tetragonal BaPbO3 [I4/mcm] | SevenNet-l3i5 (machine-learned potential) | cell volume per atom: 16 Å3/atom; vs measured: BaPbO3 (C2/m): volume 15.47 Å³/atom (diffraction)